DFT results

| Compound | Space group | System | expt. | Theory | Mean atomic volume [Å^3/atom] |
|---|---|---|---|---|---|
| LiInTe2 | P-3m1 | at 2 GPa | - | r2SCAN meta-GGA | 26.0 |
| Cu2Al | P21/m | - | - | HSE06 hybrid DFT | 12.8 |
| S2Ta | Cm, No. 8 | - | S2Ta (Fmm2): volume = 35.06 Å³/atom (diffraction) | rVV10 | 20.0 |
| rock-salt GaTe | Fm-3m, No. 225 | - | GaTe (C2/m): volume = 29.94 Å³/atom (diffraction) | HISS+SOC | 25.0 |
| IrLa4Zn3 | P4/mmm, No. 123 | - | - | r²SCAN+SOC | 25.4 |
| AlCoIrTi | F-43m, No. 216 | - | - | HSE06 hybrid DFT | 13.5 |
| BaMgO8S2 | R-3, No. 148 | - | - | r2SCAN meta-GGA | 12.7 |
| CdMgSe7Zn5 | R3m, No. 160 | - | - | r2SCAN meta-GGA | 24.0 |